* hexagonal LiO [#194], O-site N, 1-in-16 replacement: DFT-PBE length of lattice vector a 3.167 Å, unit-cell edge length c 7.714 Å, average distance from the impurity site to its closest neighbour 1.432 Å, volumetric strain based on volume per atom 0.968 %
* low quartz (SiO2), (0001)-oriented surface, 12.9 Å thin film: PBE0@PBE electron affinity χ 3.83 eV [experiment: SiO2 (amorphous): electron affinity = 0.9 eV (300 K, approximate)]
* Sn2ZrHfS8 [#6], 2D form, 1L: DFT (LDA) ionization potential 6.78 eV
* sudburyite (PdSb) [P63/mmc]: DFT (LDA) length of lattice vector a 4.064 Å, unit-cell edge length c 5.533 Å [experiment: a = 4.075, c = 5.591 Å (diffraction)]
* ordered Sc0.8In0.2N [#87]: DFT-PBE directional harmonic mean hole mass ⟨1/mh*⟩⁻¹ 0.432 m_e, GH 131.6 GPa, modulus of elasticity (Hill average) 320.6 GPa, elastic constant C11 346.7 GPa, elastic constant C12 104.4 GPa
* GaCuS2(11-20) surface [#156], 5.6 Å thin film: DFT (LDA) theoretical smallest direct gap 0.886 eV [experiment: bulk GaCuS2 (chalcopyrite, I-42d): band gap = 2.4 eV]
* B20 NiSi [P213], (001) surface, 6.7 Å film: DFT (r2SCAN) mean density of states in a window of roughly ±0.2 eV centred on EF 0.358 states/eV per atom
* Al2Ga4As5P [#1]: DFT (r2SCAN) crystallographic density Dx 4.571 g cm⁻³, mean NN distance 2.417 Å, length of lattice vector a 6.878 Å, lattice constant b 6.879 Å, unit-cell edge length c 7.657 Å, average distance d_avg from P to the 4 nearest atoms 2.383 Å
* AlFeF5(100) surface [#71], 5.4 Å thin film: DFT-PBE ionization potential 4.59 eV
* LaAgO2 [R-3m], Ba substituting for La, 1 in 7: DFT-PBE length of lattice vector a 3.874 Å, unit-cell edge length c 18.59 Å, avg. dopant–NN distance (6 neighbors) 2.669 Å, volumetric strain based on volume per atom 2.201 %
* In4CuMn [#97]: DFT-PBE (remark: not the ground state) length of lattice vector a 6.617 Å, unit-cell edge length c 5.644 Å, crystallographic density Dx 7.764 g cm⁻³, mean NN distance 2.814 Å, average distance d_avg from Cu to the 10 nearest atoms 2.816 Å
* BiSbS2I2 [#26]: PBE+D3(BJ) theoretical smallest direct gap 1.681 eV
* ordered Sn0.75Si0.25 [#42]: DFT-PBEsol compression modulus 40 GPa
* AlIn2NAs2 [#44]: DFT-PBEsol mean density of states in a window of roughly ±0.4 eV centred on EF 0.095 states/eV per atom
* In2NAs [R3m]: DFT-PBE length of lattice vector a 3.927 Å, unit-cell edge length c 20.02 Å
* Ti2AlN [P63/mmc], S substituting for N, 1 in 8: DFT (LDA) (remark: doubtful: it includes the strain energy of another functional's geometry) ΔE_sub 2.92 eV
* HfNF(110) surface [#216], 5.4 Å thin film: PET-OMAD-S (machine-learned potential) surface energy 1.26 J/m2
* chalcopyrite AgGaS2 [I-42d], (110) surface, 4.0 Å film: DFT-PBEsol theoretical smallest direct gap 2.709 eV [experiment: bulk AgGaS2 (I-42d): band gap = 2.7 eV (77 K, photoluminescence excitation)]
* C [#227], neutral F at an interstitial site, 54-atom supercell: DFT-PBEsol (remark: doubtful) net μ_spin per cell 0.111 Bohr magnetons, largest local magnetic moment (spin contribution) 0.014 Bohr magnetons
* CdPbTe2 [#160]: PBE+D3(BJ) formation energy per atom -0.14 eV atom⁻¹
* InAlPSb [#8]: PBE+D3(BJ) electron band mass 0.06 m_e
* AlCuNi(100) surface [#44], 4.1 Å thin film: DFT-PBE vacuum work function 4.39 eV
* TiSi [Cmmm], neutral Ti vacancy, 32-atom cell: DFT (r2SCAN) average outward displacement of the defect's nearest neighbors -0.058 Å, maximum atomic displacement in the host lattice 0.133 Å
* Ti3TaSi4 [#47]: DFT-PBEsol formation energy per atom -0.54 eV atom⁻¹
* SnZnAsP [#9]: DFT (r2SCAN) volume per atom 23.9 A^3/atom
* InPt6Sb [#123], neutral In vacancy, 32-atom supercell: DFT-PBEsol mean density of states in a window of roughly ±0.4 eV centred on EF 0.536 states/eV per atom
* rock-salt MgS(001) surface, 15.5 Å thin film: DFT (LDA) theoretical smallest direct gap 2.893 eV
* ordered GeSe0.5S1.5 [#1]: DFT (LDA) electron band mass 0.98 m_e
* CdInAlO4 [R3m], Ga substituting for Al, 1 in 4: MACE-MPA-0+D3(BJ) (machine-learned potential) ΔE_sub 2.60 eV
* Ga2InN3 [#156], neutral antisite Ga on the In sublattice (site 1 of 2), 36-site supercell, all Δμ = 0 relative to the elemental phases: SevenNet-0 (machine-learned potential) defect formation energy -1.43 eV
* ordered SnS1.5Se0.5 [#44], Se-site P, 1-in-4 replacement: DFT (LDA) (remark: doubtful: it includes the strain energy of another functional's geometry) ΔE_sub 1.69 eV
* zinc-blende Sn0.5Ge0.5(110) surface, hydrogen-terminated film, 6.6 Å thick: rev-vdW-DF2 electron affinity χ 4.05 eV